Relaxed structures from a DFT study of Al on La's site in La2O3 (P-3m1)

They can include metastable forms and reference structures, such as a clean host or a free molecule. Learned potentials proposed many of the starting structures, and made any amorphous part.

A periodic cell (AlLa47O72, charge +1, atomic moments summing to 0.9 μB), relaxed in r2SCAN:
120
Lattice="-11.8058 -6.8161 0 0 -13.6322 0 -7.8705 0 12.2532" pbc="T T T"
O -9.862 -10.18 0.009
O -5.856 -10.22 0.04
O -1.936 -3.346 0.023
O -11.81 -13.759 0.066
O -3.864 -13.576 0.092
O -7.99 -6.736 0.079
La -9.863 -14.857 1.494
La -5.9 -14.74 1.51
O -1.322 -12.325 1.532
La -11.802 -11.358 1.526
La -7.868 -11.363 1.511
La -3.864 -11.312 1.453
La -1.934 -8.048 1.48
La -9.857 -7.894 1.529
La -5.903 -7.948 1.518
La -7.942 -4.502 1.497
La -3.94 -4.546 1.504
La -1.955 -1.124 1.506
O -11.77 -16.394 2.033
O -5.928 -5.66 2.148
O -1.967 -5.706 2.139
O -10.177 -5.441 2.071
Al -11.741 -18.191 2.177
O -7.86 -15.878 2.207
O -9.842 -12.529 2.15
O -5.861 -12.449 2.151
O -11.807 -9.072 2.197
O -7.896 -9.069 2.157
O -3.948 -9.077 2.215
O -3.925 -2.259 2.166
O -13.697 -14.807 3.905
O -9.911 -14.807 3.919
O -7.867 -11.364 3.946
O -3.765 -11.43 3.857
O -9.829 -7.883 3.92
O -13.79 -7.813 3.902
O -7.935 -4.561 3.929
O -3.937 -4.537 3.94
O -11.924 -18.252 3.971
O -5.906 -14.739 3.952
O -11.812 -11.349 3.961
O -5.909 -7.948 3.961
La -7.874 -15.894 4.616
La -13.781 -12.519 4.577
La -9.843 -12.513 4.589
La -5.851 -12.461 4.573
La -11.822 -9.057 4.619
La -7.88 -9.085 4.601
La -3.916 -9.095 4.608
La -5.922 -5.666 4.582
La -3.933 -2.256 4.596
La -11.812 -15.943 4.675
La -9.862 -5.668 4.68
La -13.788 -19.332 4.909
O -9.907 -17.077 6.087
O -13.748 -17.015 6.124
O -11.8 -13.653 6.141
O -15.698 -13.641 6.066
O -7.898 -13.646 6.13
O -3.956 -13.6 6.135
O -5.823 -10.258 6.055
O -9.845 -10.183 6.091
O -13.811 -10.127 6.086
O -11.779 -6.811 6.107
O -7.903 -6.785 6.128
O -5.935 -3.4 6.082
La -13.761 -14.728 7.65
La -7.884 -11.354 7.645
La -15.756 -11.327 7.618
La -11.797 -11.344 7.635
La -9.829 -7.947 7.646
La -5.901 -7.934 7.628
La -7.86 -4.553 7.641
La -15.765 -18.145 7.677
La -9.841 -14.709 7.676
La -13.812 -7.971 7.696
La -11.78 -4.511 7.704
La -5.943 -1.09 7.659
O -13.757 -5.669 8.238
O -15.732 -15.868 8.277
O -11.791 -15.883 8.323
O -9.833 -12.451 8.308
O -5.924 -12.457 8.325
O -13.795 -12.443 8.268
O -15.804 -9.071 8.313
O -11.829 -9.069 8.276
O -7.849 -9.099 8.271
O -9.833 -5.658 8.309
O -5.888 -5.662 8.277
O -7.891 -2.288 8.301
O -17.731 -14.727 10.047
O -9.807 -7.918 10.039
O -15.714 -18.181 10.052
O -13.712 -14.694 10.09
O -9.839 -14.706 10.112
O -11.813 -11.371 10.062
O -15.754 -11.323 10.097
O -7.882 -11.33 10.137
O -17.76 -7.894 10.124
O -13.869 -7.903 10.11
O -7.868 -4.577 10.115
O -11.798 -4.527 10.121
La -15.725 -15.867 10.738
La -13.777 -12.438 10.738
La -11.82 -9.057 10.732
La -7.897 -2.316 10.73
La -17.701 -19.215 10.805
La -11.793 -15.866 10.766
La -17.682 -12.506 10.75
La -9.834 -12.418 10.846
La -15.817 -9.057 10.767
La -7.869 -9.077 10.781
La -9.851 -5.707 10.764
La -13.777 -5.643 10.756
O -17.412 -16.899 12.108
O -10.144 -9.982 12.13
O -13.775 -17.009 12.247
O -11.81 -6.817 12.239
O -7.885 -0.164 12.169
O -15.749 -13.623 12.25

A periodic cell (AlLa47O72, charge +3, atomic moments summing to 0.9 μB), relaxed in r2SCAN:
120
Lattice="-11.8058 -6.8161 0 0 -13.6322 0 -7.8705 0 12.2532" pbc="T T T"
O -11.78 -13.745 0.041
O -7.88 -13.643 0
O -9.834 -10.197 0.024
O -5.839 -10.254 0.089
O -7.908 -6.763 0.069
O -1.924 -3.338 0.058
O -11.884 -20.293 0.159
O -3.796 -13.523 0.168
O -0.798 -12.463 1.011
La -4.017 -11.296 1.434
La -9.81 -14.809 1.488
La -5.885 -14.743 1.52
La -11.781 -11.36 1.528
La -7.885 -11.359 1.529
La -1.913 -8.038 1.468
La -9.799 -7.911 1.533
La -5.884 -7.946 1.524
La -3.901 -4.572 1.513
La -7.819 -4.51 1.511
La -1.986 -1.202 1.483
O -11.685 -16.417 1.858
O -9.991 -5.438 2.048
Al -11.508 -18.171 2.051
O -1.936 -5.734 2.135
O -7.832 -15.883 2.195
O -9.835 -12.526 2.174
O -5.907 -12.466 2.174
O -11.78 -9.057 2.154
O -7.878 -9.071 2.17
O -3.923 -9.065 2.199
O -5.872 -5.678 2.176
O -3.918 -2.289 2.161
O -11.962 -18.318 3.764
O -3.753 -11.455 3.824
O -13.775 -7.786 3.846
O -13.644 -14.844 3.862
O -9.899 -14.824 3.906
O -9.81 -7.883 3.899
O -5.886 -14.751 3.954
O -7.867 -11.366 3.981
O -11.804 -11.34 3.968
O -5.884 -7.966 3.972
O -7.874 -4.563 3.952
O -3.894 -4.548 3.958
La -7.852 -15.9 4.61
La -13.755 -12.553 4.573
La -9.84 -12.526 4.605
La -5.849 -12.476 4.593
La -7.861 -9.085 4.616
La -3.885 -9.108 4.59
La -11.805 -9.043 4.596
La -5.877 -5.686 4.609
La -3.915 -2.258 4.598
La -11.783 -15.991 4.652
La -9.826 -5.674 4.67
La -13.771 -19.332 4.938
O -15.731 -20.429 6.142
O -9.946 -17.12 6.051
O -13.673 -17.04 6.092
O -15.651 -13.686 6.054
O -11.794 -13.683 6.132
O -7.885 -13.668 6.147
O -5.776 -10.274 6.071
O -9.85 -10.163 6.111
O -13.788 -10.09 6.115
O -11.756 -6.782 6.079
O -7.902 -6.798 6.117
O -5.893 -3.386 6.11
La -13.721 -14.73 7.635
La -7.863 -11.362 7.647
La -15.744 -11.313 7.62
La -11.797 -11.323 7.617
La -9.798 -7.964 7.641
La -5.857 -7.96 7.619
La -7.839 -4.583 7.633
La -15.748 -18.164 7.685
La -9.834 -14.715 7.681
La -13.809 -7.981 7.702
La -11.749 -4.529 7.719
La -5.949 -1.108 7.667
O -15.681 -15.883 8.29
O -13.787 -12.453 8.26
O -9.836 -12.454 8.292
O -5.898 -12.478 8.334
O -11.809 -9.053 8.298
O -7.813 -9.104 8.266
O -13.739 -5.681 8.266
O -9.806 -5.686 8.326
O -5.863 -5.683 8.261
O -7.893 -2.313 8.308
O -11.764 -15.892 8.353
O -15.809 -9.054 8.354
O -17.687 -14.754 10.04
O -11.833 -11.353 10.046
O -15.694 -18.179 10.07
O -13.695 -14.704 10.118
O -15.742 -11.32 10.098
O -7.857 -11.338 10.124
O -9.78 -7.964 10.066
O -13.827 -7.942 10.134
O -7.845 -4.586 10.108
O -11.762 -4.539 10.145
O -9.799 -14.709 10.16
O -17.801 -7.886 10.21
La -15.679 -15.863 10.727
La -17.666 -12.523 10.738
La -13.789 -12.438 10.711
La -11.805 -9.053 10.72
La -7.89 -2.362 10.728
La -17.663 -19.212 10.786
La -11.772 -15.896 10.768
La -9.855 -12.396 10.787
La -15.816 -9.054 10.784
La -7.814 -9.081 10.765
La -13.745 -5.662 10.767
La -9.815 -5.74 10.765
O -17.411 -16.915 12.086
O -10.152 -10.088 12.147
O -11.766 -6.846 12.239
O -13.755 -3.4 12.248

A periodic cell (AlLa23O36, charge -2), relaxed in r2SCAN with forces of up to 0.10 eV/Å left:
60
Lattice="7.8705 0 -6.1266 -3.9353 6.8161 -6.1266 3.9353 6.8161 6.1266" pbc="T T T"
O 5.878 5.798 -8.361
O 1.883 5.66 -8.27
La 1.815 7.923 -7.669
La 3.896 4.532 -7.626
La 5.869 7.987 -7.623
O 3.83 9.043 -7.428
O 5.524 3.638 -6.212
O 7.837 6.71 -6.07
O -0.111 6.891 -6.063
O 6.099 10.191 -6.103
O 3.963 6.536 -5.964
Al 8.5 2.674 -4.969
La 3.949 8.989 -4.734
La 3.907 2.254 -4.581
La 5.863 5.538 -4.637
La 1.941 5.63 -4.614
La -2.053 5.815 -4.621
La 0.007 9.131 -4.618
La 7.868 9.057 -4.579
La 5.935 12.506 -4.607
O -0.111 4.569 -4.012
O 1.992 7.923 -4.009
O 5.889 7.888 -3.979
O -2.256 8.284 -4.001
O 3.96 11.261 -4.043
O 5.739 1.063 -3.873
O 8.019 4.159 -3.947
O 3.872 4.496 -3.85
O 7.89 11.329 -3.91
O -0.042 2.301 -2.319
O 1.863 5.64 -2.175
O 5.947 5.609 -2.205
O -0.013 8.964 -2.218
O 3.938 9.02 -2.194
O 2.03 12.487 -2.191
O 3.807 2.259 -2.106
O 9.776 5.73 -2.104
O 7.871 9.005 -2.135
La 1.836 1.108 -1.478
La -0.106 4.52 -1.498
La 3.888 4.548 -1.457
La 7.88 4.535 -1.477
La 1.964 7.903 -1.531
La 5.916 7.89 -1.53
La 0.004 11.304 -1.47
La 3.902 11.272 -1.543
La 9.917 8.019 -1.344
O 1.954 10.121 -0.089
O 0.045 13.205 -0.08
O 3.893 6.767 -0.048
O 7.819 6.767 0.005
O 5.828 10.217 -0.003
O 5.627 3.54 0.109
O 2.109 3.547 0.18
La 5.905 5.649 1.523
La 3.895 9.105 1.47
La 1.964 5.693 1.6
O 5.849 7.938 2.146
O 1.964 7.954 2.202
O 3.919 4.583 2.277

A periodic cell (AlLa23O36, charge -1, atomic moments summing to 0.4 μB), relaxed in r2SCAN with forces of up to 0.14 eV/Å left:
60
Lattice="7.8705 0 -6.1266 -3.9353 6.8161 -6.1266 3.9353 6.8161 6.1266" pbc="T T T"
O 5.942 5.775 -8.369
O 1.894 5.793 -8.341
O 3.938 9.104 -7.722
La 3.919 4.57 -7.64
La 5.886 7.945 -7.584
La 1.955 8.002 -7.588
O 5.598 3.645 -6.239
O 3.948 6.655 -6.075
O -0.152 6.955 -6.05
O 6.061 10.337 -6.082
O 7.848 6.626 -6.045
La 3.94 9.101 -4.702
La 4.047 2.294 -4.633
La 5.911 5.595 -4.643
La 1.958 5.682 -4.616
La -2.022 5.795 -4.631
La 7.895 9.103 -4.616
La -0.083 9.155 -4.644
La 5.996 12.569 -4.643
Al 7.876 2.288 -4.371
O 6.331 1.409 -3.953
O 7.89 4.064 -3.951
O -0.052 4.566 -4.024
O 1.972 7.992 -4.036
O 5.89 7.956 -4.04
O -2.397 8.207 -3.95
O 3.96 11.366 -4.048
O 3.91 4.545 -3.921
O 7.906 11.36 -3.922
O 0.003 2.292 -2.274
O 3.982 2.219 -2.246
O 1.907 5.716 -2.213
O 6.035 5.715 -2.211
O 9.76 5.693 -2.243
O -0.04 8.987 -2.209
O 7.895 9.044 -2.216
O 3.943 9.106 -2.246
O 2.023 12.562 -2.218
La 1.989 7.961 -1.57
La 5.911 7.985 -1.57
La 3.924 11.37 -1.573
La 1.949 1.205 -1.495
La -0.029 4.521 -1.495
La 3.957 4.577 -1.514
La 7.912 4.556 -1.457
La 9.896 7.964 -1.497
La 0.011 11.355 -1.514
O 2.314 3.587 -0.115
O 3.988 6.842 -0.103
O 1.96 10.202 -0.102
O 5.883 10.275 -0.094
O -0.019 13.275 -0.111
O 5.74 3.5 0.049
O 8.063 6.915 0.075
La 1.917 5.598 1.495
La 5.9 5.718 1.509
La 3.94 9.108 1.456
O 1.995 7.919 2.097
O 5.935 8.015 2.102
O 3.94 4.597 2.205

A periodic cell (AlLa23O36, charge -1, atomic moments summing to 0.4 μB), relaxed in r2SCAN:
60
Lattice="7.8705 0 -6.1266 -3.9353 6.8161 -6.1266 3.9353 6.8161 6.1266" pbc="T T T"
O 5.955 5.778 -8.372
O 1.906 5.8 -8.341
La 3.929 4.567 -7.635
La 5.904 7.934 -7.578
La 1.96 8 -7.578
O 3.951 9.11 -7.497
O 5.623 3.638 -6.237
O 3.968 6.6 -6.06
O 7.849 6.616 -6.051
O -0.155 6.968 -6.059
O 6.116 10.386 -6.057
La 3.945 9.103 -4.723
La 4.079 2.284 -4.628
La 5.915 5.592 -4.643
La 1.975 5.674 -4.618
La -2.009 5.797 -4.633
La 7.903 9.115 -4.62
La -0.077 9.164 -4.643
La 6.014 12.557 -4.647
Al 7.888 2.291 -4.419
O 1.98 7.99 -4.051
O 5.895 7.962 -4.051
O 3.964 11.362 -4.058
O -0.041 4.564 -4.031
O 6.361 1.431 -3.921
O 7.905 4.046 -3.927
O 3.919 4.53 -3.917
O -2.408 8.217 -3.919
O 7.931 11.362 -3.908
O 0.016 2.289 -2.286
O 9.773 5.698 -2.251
O 3.994 2.214 -2.247
O 1.914 5.718 -2.217
O 6.041 5.719 -2.205
O -0.031 8.991 -2.205
O 7.9 9.04 -2.216
O 3.945 9.104 -2.244
O 2.032 12.568 -2.228
La 1.998 7.96 -1.576
La 5.912 7.994 -1.579
La 3.938 11.369 -1.579
La 1.963 1.204 -1.51
La -0.025 4.519 -1.505
La 3.96 4.578 -1.511
La 7.927 4.572 -1.459
La 9.903 7.963 -1.51
La 0.027 11.361 -1.51
O 2.307 3.584 -0.113
O 3.985 6.84 -0.105
O 1.968 10.217 -0.102
O 5.876 10.285 -0.12
O -0.008 13.286 -0.104
O 5.696 3.524 0.064
O 8.107 6.915 0.074
La 3.948 9.107 1.444
La 1.924 5.6 1.491
La 5.901 5.711 1.503
O 2.003 7.922 2.089
O 5.952 8.019 2.079
O 3.94 4.604 2.212

A periodic cell (AlLa23O36, charge +2), relaxed in HSE06 with forces of up to 0.33 eV/Å left:
60
Lattice="7.8705 0 -6.1266 -3.9353 6.8161 -6.1266 3.9353 6.8161 6.1266" pbc="T T T"
O 3.759 8.933 -8.458
O 1.868 5.846 -8.397
O 5.889 5.751 -8.381
La 3.877 4.596 -7.692
La 5.822 7.892 -7.547
La 1.92 7.938 -7.33
O 5.527 3.662 -6.246
O 3.936 6.858 -6.168
O 2.048 10.192 -6.16
O 2.019 3.51 -6.058
O 7.771 6.694 -6.064
O -0.039 6.898 -6.059
O 5.704 10.24 -6.104
O 7.727 0.155 -5.96
O 7.034 1.139 -5.087
La 3.844 2.402 -4.751
La 5.925 5.573 -4.638
La -1.997 5.711 -4.598
La 7.844 9.043 -4.581
La 5.788 12.446 -4.617
La 1.934 5.655 -4.495
La -0.055 9.105 -4.548
La 3.912 9.099 -4.505
O 8.027 4.023 -4.201
Al 8.141 2.252 -4.051
O 5.862 7.908 -3.958
O -2.16 8.148 -3.994
O 7.81 11.366 -4.049
O -0.069 4.559 -3.93
O 3.914 4.605 -3.895
O 1.941 7.956 -3.909
O 3.853 11.373 -3.862
O 4.15 2.154 -2.403
O 6.08 5.647 -2.225
O 9.783 5.659 -2.154
O 7.82 9.072 -2.2
O -0.035 2.292 -2.125
O 1.911 5.676 -2.097
O -0.073 9.05 -2.065
O 3.933 9.089 -2.073
O 1.873 12.59 -2.033
La 5.889 7.902 -1.557
La 2.063 1.295 -1.541
La 7.872 4.405 -1.513
La -0.071 4.547 -1.467
La 3.994 4.514 -1.51
La 1.953 7.932 -1.479
La 9.793 7.999 -1.478
La -0.027 11.294 -1.493
La 3.868 11.408 -1.471
O 2.43 3.347 -0.175
O 3.987 6.702 0.021
O 1.947 10.273 0.003
O 7.978 6.912 0.179
La 1.997 5.618 1.527
La 3.88 9.112 1.547
La 5.865 5.761 1.59
O 1.945 7.908 2.138
O 5.866 8.04 2.161
O 3.952 4.536 2.272

A periodic cell (AlLa23O36, charge +1, net moment 1 μB), relaxed in HSE06 with forces of up to 0.12 eV/Å left:
60
Lattice="7.8705 0 -6.1266 -3.9353 6.8161 -6.1266 3.9353 6.8161 6.1266" pbc="T T T"
O 5.904 5.793 -8.396
O 1.879 5.862 -8.329
O 3.78 8.997 -8.309
La 3.891 4.583 -7.656
La 5.802 7.933 -7.551
La 1.933 7.953 -7.291
O 5.617 3.759 -6.296
O 7.779 13.434 -6.224
O 2.036 3.493 -6.115
O 3.961 6.847 -6.135
O -0.111 6.923 -6.067
O 5.772 10.23 -6.143
O 7.825 6.683 -6.039
O 6.555 1.305 -4.691
La 4.021 2.336 -4.699
La 5.951 5.597 -4.625
La -2.017 5.731 -4.608
La -0.14 9.097 -4.563
La 7.887 9.059 -4.562
La 5.871 12.537 -4.582
La 1.958 5.632 -4.517
La 3.937 9.107 -4.514
O 7.952 4.04 -4.119
Al 7.921 2.241 -3.974
O -0.056 4.545 -3.967
O 1.932 7.959 -3.975
O -2.322 8.17 -4.027
O 7.825 11.358 -3.975
O 3.937 4.556 -3.912
O 5.894 7.946 -3.949
O 3.911 11.374 -3.882
O 4.166 2.164 -2.35
O 6.051 5.668 -2.218
O 9.771 5.659 -2.212
O 7.882 9.052 -2.163
O -0.005 2.281 -2.142
O 1.929 5.678 -2.14
O -0.09 9.015 -2.121
O 3.924 9.086 -2.101
O 1.927 12.556 -2.123
La 2.065 1.261 -1.551
La -0.087 4.55 -1.484
La 3.999 4.529 -1.509
La 7.884 4.485 -1.454
La 1.947 7.928 -1.514
La 5.917 7.922 -1.527
La 9.856 7.948 -1.456
La -0.021 11.299 -1.52
La 3.89 11.398 -1.49
O 2.415 3.38 -0.198
O 5.943 3.433 -0.004
O 3.994 6.74 0.003
O 1.906 10.258 -0.03
O 7.935 6.814 0.093
La 1.958 5.607 1.515
La 3.933 9.087 1.524
La 5.89 5.727 1.563
O 1.988 7.912 2.137
O 5.945 8.038 2.14
O 3.937 4.527 2.235

A periodic cell (AlLa23O36), relaxed in HSE06:
60
Lattice="7.8705 0 -6.1266 -3.9353 6.8161 -6.1266 3.9353 6.8161 6.1266" pbc="T T T"
O 5.921 5.784 -8.391
O 1.895 5.802 -8.312
O 3.937 9.088 -8.089
La 3.924 4.561 -7.64
La 5.893 7.912 -7.51
La 1.94 7.982 -7.511
O 5.649 3.657 -6.289
O 1.971 3.457 -6.194
O 7.826 6.625 -6.062
O 3.94 6.77 -6.13
O -0.142 6.951 -6.063
O 5.94 10.249 -6.132
La 4.055 2.292 -4.638
La 5.957 5.56 -4.601
La 1.956 5.662 -4.584
La -2.043 5.775 -4.637
La -0.127 9.104 -4.601
La 3.937 9.089 -4.596
La 7.889 9.085 -4.583
La 5.984 12.599 -4.601
O 6.323 1.396 -4.006
O 7.888 4.049 -4.006
O -0.056 4.549 -4.013
O 5.898 7.924 -4.002
O 1.948 7.969 -4.005
O -2.402 8.186 -4.007
O 3.962 11.371 -4.004
O 3.935 4.544 -3.934
O 7.874 11.357 -3.935
Al 7.87 2.271 -3.776
O 4.018 2.204 -2.266
O 9.74 5.642 -2.265
O 0.001 2.272 -2.181
O 1.926 5.696 -2.205
O 6.046 5.683 -2.183
O -0.067 8.964 -2.186
O 7.881 9.041 -2.204
O 3.935 9.088 -2.199
O 2.004 12.525 -2.204
La 1.967 7.941 -1.557
La 5.913 7.957 -1.554
La 3.929 11.365 -1.555
La 1.993 1.187 -1.532
La -0.055 4.54 -1.531
La 3.958 4.544 -1.512
La 9.872 7.903 -1.53
La -0.009 11.339 -1.51
La 7.913 4.553 -1.385
O 2.312 3.506 -0.159
O -0.084 13.287 -0.163
O 3.979 6.79 -0.067
O 1.926 10.199 -0.067
O 5.862 3.426 -0.006
O 8.062 6.872 0.066
La 1.923 5.566 1.489
La 5.896 5.699 1.543
La 3.94 9.089 1.485
O 1.993 7.9 2.113
O 5.938 7.997 2.114
O 3.938 4.546 2.194

A periodic cell (AlLa23O36, charge -1, net moment 1 μB), relaxed in HSE06:
60
Lattice="7.8705 0 -6.1266 -3.9353 6.8161 -6.1266 3.9353 6.8161 6.1266" pbc="T T T"
O 5.913 5.792 -8.377
O 1.901 5.8 -8.343
O 3.933 9.115 -8.094
La 3.929 4.59 -7.627
La 5.9 7.93 -7.499
La 1.946 7.982 -7.523
O 5.666 3.68 -6.277
O 1.958 3.503 -6.17
O 3.889 6.815 -6.161
O 7.821 6.679 -6.111
O -0.129 6.94 -6.071
O 1.885 10.187 -6.088
O 5.949 10.242 -6.11
La 4.069 2.31 -4.647
La 1.955 5.666 -4.576
La -2.044 5.768 -4.628
La -0.124 9.109 -4.602
La 3.905 9.11 -4.62
La 6 12.566 -4.626
La 6.003 5.58 -4.548
La 7.876 9.022 -4.549
O 6.331 1.385 -4.018
O 7.9 4.023 -4.018
O -0.055 4.557 -3.989
O 5.834 7.931 -4.008
O 1.939 7.96 -3.978
O -2.394 8.171 -3.985
O 3.953 11.386 -4.024
O 3.927 4.543 -3.937
O 7.883 11.343 -3.934
Al 7.879 2.253 -3.776
O 4.014 2.195 -2.282
O -0.001 2.261 -2.181
O 9.882 5.6 -2.216
O 1.915 5.684 -2.186
O -0.06 8.97 -2.187
O 3.944 9.101 -2.208
O 7.866 9.111 -2.174
O 2.012 12.521 -2.23
O 5.919 5.622 -2.11
La 5.928 7.921 -1.585
La 9.836 7.888 -1.574
La 3.939 11.367 -1.571
La 1.98 1.179 -1.529
La -0.072 4.523 -1.512
La 3.912 4.519 -1.501
La 7.926 4.626 -1.461
La 1.98 7.937 -1.541
La 0.038 11.317 -1.503
O 2.267 3.432 -0.181
O 3.961 6.832 -0.062
O 1.974 10.195 -0.083
O -0.014 13.27 -0.125
O 8.061 6.861 0.012
La 1.886 5.611 1.537
La 5.877 5.698 1.517
La 3.958 9.103 1.47
O 2.04 7.93 2.118
O 5.954 7.997 2.091
O 3.94 4.541 2.171

A periodic cell (AlLa23O36, charge -2), relaxed in HSE06:
60
Lattice="7.8705 0 -6.1266 -3.9353 6.8161 -6.1266 3.9353 6.8161 6.1266" pbc="T T T"
O 1.884 5.778 -8.36
O 5.942 5.738 -8.346
La 3.894 4.544 -7.634
La 5.888 7.921 -7.637
La 1.95 7.982 -7.639
O 3.936 9.089 -7.381
O 5.489 3.641 -6.201
O 3.924 6.549 -6.055
O 6.14 10.351 -6.056
O 7.823 6.618 -6.045
O -0.148 6.954 -6.046
Al 7.872 2.272 -4.693
La 5.873 5.569 -4.651
La 3.935 9.087 -4.734
La -0.079 9.168 -4.653
La 6.014 12.525 -4.652
La 4.053 2.271 -4.608
La 1.943 5.671 -4.608
La -2.025 5.781 -4.608
La 7.89 9.071 -4.607
O -0.059 4.549 -4.055
O 5.871 7.944 -4.047
O 1.977 7.983 -4.047
O 3.957 11.336 -4.05
O 6.327 1.402 -3.947
O 7.89 4.045 -3.948
O 3.883 4.518 -3.894
O -2.407 8.184 -3.949
O 7.919 11.327 -3.894
O 0.001 2.27 -2.368
O 3.966 2.209 -2.22
O 1.883 5.705 -2.208
O 6.031 5.703 -2.23
O 9.77 5.685 -2.221
O -0.042 8.967 -2.234
O 7.891 9.003 -2.207
O 3.936 9.089 -2.233
O 2.03 12.557 -2.21
La 1.984 7.947 -1.593
La 5.9 7.969 -1.592
La 3.923 11.35 -1.593
La 1.911 1.196 -1.475
La -0.023 4.463 -1.474
La 7.908 4.545 -1.51
La 3.956 4.58 -1.507
La 9.919 7.97 -1.473
La 0.022 11.323 -1.509
O 2.373 3.652 -0.078
O 4.001 6.823 -0.128
O 1.945 10.164 -0.131
O 5.861 10.277 -0.128
O 0.005 13.154 -0.075
O 5.673 3.545 0.07
O 8.072 6.877 0.081
La 3.936 9.088 1.427
La 1.909 5.58 1.518
La 5.907 5.706 1.518
O 1.992 7.899 2.069
O 5.938 7.999 2.069
O 3.939 4.6 2.23

A periodic cell (AlLa23O36, charge +1, net moment 1 μB), relaxed in HSE06:
60
Lattice="7.8705 0 -6.1266 -3.9353 6.8161 -6.1266 3.9353 6.8161 6.1266" pbc="T T T"
O 5.94 5.765 -8.374
O 1.86 5.797 -8.315
O 3.932 9.074 -8.149
La 3.903 4.573 -7.648
La 5.863 7.883 -7.499
La 1.961 7.968 -7.485
O 5.632 3.616 -6.322
O 1.968 3.464 -6.182
O 3.921 6.791 -6.162
O 7.836 6.647 -6.066
O -0.112 6.925 -6.068
O 5.907 10.28 -6.118
La 4.076 2.297 -4.669
La 1.971 5.647 -4.572
La 5.968 5.564 -4.601
La -1.978 5.719 -4.593
La -0.135 9.078 -4.61
La 3.899 9.09 -4.564
La 7.863 9.101 -4.602
La 5.879 12.549 -4.553
O 6.397 1.336 -4.169
O 7.921 4.046 -4.053
O -2.384 8.147 -4.058
O -0.037 4.531 -3.984
O 5.876 7.924 -4.016
O 1.926 7.955 -3.974
O 7.853 11.398 -3.971
O 3.954 4.549 -3.947
O 3.91 11.372 -3.94
Al 7.899 2.258 -3.83
O 4.082 2.207 -2.302
O 0.002 2.26 -2.178
O 1.939 5.679 -2.186
O 6.061 5.686 -2.202
O 9.799 5.673 -2.218
O -0.09 8.993 -2.153
O 3.91 9.079 -2.16
O 7.844 9.068 -2.231
O 1.917 12.547 -2.142
La 2.047 1.243 -1.556
La 5.897 7.955 -1.558
La 9.813 7.986 -1.559
La -0.033 4.513 -1.494
La 3.985 4.542 -1.521
La 1.951 7.911 -1.536
La -0.022 11.253 -1.536
La 3.885 11.37 -1.505
La 7.922 4.551 -1.403
O 2.342 3.461 -0.192
O 1.899 10.24 -0.051
O -0.015 13.474 -0.148
O 5.896 3.417 0
O 3.975 6.765 -0.009
O 8.022 6.858 0.058
La 1.952 5.588 1.506
La 3.952 9.072 1.501
La 5.864 5.709 1.561
O 1.966 7.921 2.117
O 5.959 8.006 2.121
O 3.93 4.508 2.218

A periodic cell (AlLa23O36, charge +3, net moment 1 μB), relaxed in HSE06 with forces of up to 0.18 eV/Å left:
60
Lattice="7.8705 0 -6.1266 -3.9353 6.8161 -6.1266 3.9353 6.8161 6.1266" pbc="T T T"
O 3.759 8.923 -8.454
O 1.891 5.831 -8.371
O 5.879 5.692 -8.33
La 3.8 4.644 -7.721
La 5.827 7.871 -7.549
La 1.91 7.952 -7.304
O 5.718 3.536 -6.278
O 3.954 6.828 -6.161
O 2.048 10.202 -6.176
O 2.055 3.482 -6.066
O 7.781 6.692 -6.069
O -0.049 6.896 -6.068
O 5.704 10.272 -6.093
O 7.681 0.161 -5.95
O 7 1.161 -5.101
La 3.8 2.334 -4.7
La -1.985 5.69 -4.575
La 5.955 5.682 -4.584
La 7.867 9.085 -4.576
La 5.763 12.458 -4.629
La 1.977 5.662 -4.527
La -0.072 9.092 -4.546
La 3.916 9.13 -4.492
O 7.94 3.998 -4.25
Al 8.121 2.237 -4.053
O -2.181 8.127 -4.004
O 7.789 11.397 -4.006
O -0.03 4.567 -3.941
O 3.978 4.579 -3.949
O 1.948 7.97 -3.934
O 5.883 7.954 -3.933
O 3.837 11.394 -3.846
O 4.128 2.145 -2.376
O 9.757 5.623 -2.193
O 6.092 5.693 -2.215
O 7.866 9.13 -2.159
O -0.039 2.284 -2.144
O 1.967 5.683 -2.143
O -0.08 9.03 -2.073
O 3.927 9.113 -2.058
O 1.844 12.586 -2.018
La 2.035 1.288 -1.508
La 7.856 4.393 -1.513
La 0.022 4.547 -1.499
La 4.017 4.527 -1.53
La 1.96 7.931 -1.489
La 5.901 7.948 -1.519
La 9.809 7.932 -1.535
La -0.053 11.277 -1.505
La 3.838 11.427 -1.456
O 2.4 3.402 -0.192
O 3.987 6.709 0.021
O 1.918 10.278 0.041
O 7.972 6.926 0.19
La 1.983 5.593 1.489
La 3.869 9.105 1.544
La 5.831 5.75 1.595
O 1.935 7.892 2.128
O 5.861 8.031 2.179
O 3.936 4.517 2.262

A periodic cell (AlLa23O36, charge +2), relaxed in DD-RSH-CAM with forces of up to 0.20 eV/Å left:
60
Lattice="7.8705 0 -6.1266 -3.9353 6.8161 -6.1266 3.9353 6.8161 6.1266" pbc="T T T"
O 3.762 8.922 -8.461
O 5.882 5.749 -8.39
O 1.859 5.844 -8.402
La 3.871 4.593 -7.705
La 5.824 7.886 -7.553
La 1.918 7.934 -7.331
O 5.517 3.674 -6.24
O 3.942 6.86 -6.177
O 2.059 10.181 -6.171
O 2.023 3.519 -6.051
O 7.763 6.674 -6.059
O -0.042 6.912 -6.063
O 5.695 10.245 -6.108
O 7.712 0.167 -5.933
O 7.042 1.137 -5.064
La 3.833 2.413 -4.752
La 5.929 5.573 -4.63
La -1.997 5.707 -4.597
La 7.845 9.042 -4.578
La 5.778 12.44 -4.617
La 1.936 5.665 -4.494
La -0.065 9.1 -4.539
La 3.913 9.095 -4.508
O 8.041 3.996 -4.184
O 7.813 11.364 -4.057
Al 8.141 2.238 -4.04
O 5.868 7.91 -3.954
O -2.17 8.145 -3.989
O -0.068 4.563 -3.929
O 3.915 4.615 -3.892
O 1.94 7.96 -3.903
O 3.844 11.372 -3.864
O 4.144 2.159 -2.407
O 6.091 5.65 -2.227
O 9.791 5.662 -2.155
O 7.82 9.067 -2.202
O -0.04 2.298 -2.127
O 1.902 5.674 -2.1
O -0.069 9.05 -2.057
O 3.932 9.089 -2.076
O 1.877 12.597 -2.034
La 5.886 7.899 -1.562
La 2.061 1.305 -1.547
La 7.877 4.394 -1.532
La 3.996 4.527 -1.514
La -0.079 4.553 -1.478
La 1.954 7.928 -1.484
La 9.797 7.997 -1.485
La -0.02 11.292 -1.502
La 3.866 11.407 -1.478
O 2.461 3.337 -0.175
O 3.988 6.695 0.022
O 1.948 10.274 -0.002
O 8 6.936 0.192
La 2.001 5.609 1.532
La 5.859 5.768 1.599
La 3.874 9.117 1.553
O 1.942 7.903 2.133
O 5.861 8.043 2.163
O 3.956 4.535 2.274
